Simulation summary

Within GGA-PBEsol, the (001) facet of Ti2Se in C2/m, no. 12 (9.1 Å film) is found to have a density of states within about 0.2 eV of the Fermi level of 0.897 states/eV per atom.
Within r²SCAN, a neutral Fe-on-Zn antisite in Ta4FeZn in P4/mcc (24-atom cell, from the pure elements) is found to have a formation energy of 0.5 eV.
Within GGA-PBEsol, the (11-20) facet of Hf4InGaN2 in P-6m2, no. 187 (6.4 Å film) is found to have a density of states within about 0.2 eV of the Fermi level of 0.503 states/eV per atom.
Within rev-vdW-DF2, Br substituting for S (site 1 of 2) in Pt2S2SeTe in P21/m (1 in 8) is found to have a density of states within about 0.4 eV of the Fermi level of 0.353 states/eV per atom.
Within HSE, a sheet of In2SiS3 in P-1 (3 layers) is found to have an ionization potential of 5.1 eV.
Within GGA-PBEsol, the (110) facet of Mn2FeSn in F-43m, no. 216 (8.4 Å film) is found to have a magnetic moment of 2.0 μB/atom.
The (100) surface of WCo2Ni in I4/mmm (9.0 Å film) was studied in r²SCAN, where its work function equals 4.8 eV.
Within optPBE-vdW, the (110) facet of Sc6As2S in C2/m, no. 12 (10.6 Å film) (remark: doubtful: it includes the strain energy of another functional's geometry) is found to have a surface energy of 1.5 J/m2.
A silicon atom occupying a gallium lattice site in NbPt9Ga2 in P4/mmm, no. 123 (1 in 4) was studied in GGA-PBEsol, where its substitution energy equals 0.2 eV.
Within HSE, Cr4AgZnTe2Se6 in R3m, no. 160 (remark: doubtful: it includes the strain energy of another functional's geometry) is found to have a formation energy of -0.7 eV/atom.
The (001) facet of GaAlCl4 (gallium(I) tetrachloroaluminate) in P2_1/c, no. 14 (14.1 Å film) was studied in HSE12, where its electron affinity equals 2.2 eV.
Within HSE, ZnCN2 in I-42d is found to have an electron effective mass of 0.79 m_e.
Within EAM (force field), the (001) facet of Au2Cu in Pnma, no. 62 (8.3 Å film) is found to have a surface energy of 1.6 J/m2.
Within PBEsol+DMFT, RhSeI in P2_1/m, no. 11 is found to have a largest lasting moment of a d shell in the paramagnet of 0.000 μB and a largest instantaneous moment of a d shell of 1.160 μB.
Within HSE, the (010) facet of Ag2Cr2SiS6 in C2/m, no. 12 (10.2 Å film) (remark: not the ground state) is found to have a calculated band gap of 1.7 eV.
Within HSE12s, an aluminum atom occupying a molybdenum lattice site (6-fold site) in Mo3B2 in P4/mbm, no. 127 (1 in 18) is found to have a density of states within about 0.4 eV of the Fermi level of 0.367 states/eV per atom.
Within HSE, Cs2AgAuCl2F4 in Fmmm, no. 69 (remark: doubtful: two programs disagree under PBEsol) is found to have a mean distance from F to its nearest neighbour of 2.033 Å and a mean distance from Cl to its nearest neighbour of 2.295 Å.
Within r²SCAN, CrN2 in P-6m2 is found to have a formation energy of -0.3 eV/atom.
Within r²SCAN, a selenium atom occupying a phosphorus lattice site in LaFe2PN in Cmcm, no. 63 (1 in 6) is found to have a density of states within about 0.4 eV of the Fermi level of 0.673 states/eV per atom, a spin polarisation near the Fermi level of -29.90 % and a largest spin moment on one atom of 2.521 μB.
A germanium atom occupying a silicon lattice site (6-fold site) in Sc3Si5 in P31m, no. 157 (1 in 15) was studied in HSE, where its density of states within about 0.4 eV of the Fermi level equals 0.312 states/eV per atom.
The (11-20) facet of Au4In3Sb3 in P3m1, no. 156 (9.1 Å film) was studied in HSE, where its density of states within about 0.2 eV of the Fermi level equals 0.322 states/eV per atom.
Within GGA-PBEsol, the (110) facet of PtNi5 in P4/mmm, no. 123 (10.9 Å film) is found to have a work function of 5.2 eV.
Within HSE, Ag2Te2S in C2/m is found to have a calculated band gap of 0.0 eV.
Within r2SCAN+rVV10, a copper atom occupying a silver lattice site in 2H-silver aluminum oxide (1 in 8) is found to have a substitution energy of -0.2 eV.
Within r²SCAN, Ca substituting for Ba (6-fold site) in Ba3V2O8 in R-3m (16.7% Ca) is found to have a calculated widest gap near the Fermi level of 4.162 eV and a calculated gap between filled and empty levels of 4.162 eV. In experiments on undoped Ba3V2O8 (R-3m), the band gap is 3.8 eV (powder, diffuse reflectance).
Within r2SCAN+D3(BJ), PtCd2Ag2 in Cm is found to have a formation energy of -0.2 eV/atom.
A neutral boron interstitial in Sr2Mg3GaSn4 in P-4m2, no. 115 (30-atom cell) was studied in HSE, where its density of states within about 0.4 eV of the Fermi level equals 0.234 states/eV per atom.
CrFeSi in F-43m, no. 216 was studied in SevenNet-0 (machine-learned potential), where its shear modulus (Hill average) equals 9.40 GPa, its Young's modulus (Hill average) equals 27.74 GPa, its elastic constant C11 equals 245.7 GPa, its elastic constant C12 equals 162.1 GPa, its elastic constant C44 equals 0.93 GPa and its Poisson's ratio (Hill average) equals 0.476.
The (11-20) facet of CaHSBr in P6_3mc, no. 186 (6.5 Å film) was studied in GGA-PBEsol, where its electron affinity equals 2.1 eV.
Within HSE, the (110) facet of BaSrCdAs2 in Cmc2_1, no. 36 (8.7 Å film) is found to have a surface energy of 0.8 J/m2.
The (110) surface of Pt5Ag in P4/mmm (9.8 Å film) was studied in MS-PBEl, where its work function equals 5.4 eV.
Within HSE, the (11-20) facet of Pb3Sn2Se4Te in R3m, no. 160 (4.3 Å film) is found to have an electron affinity of 3.2 eV.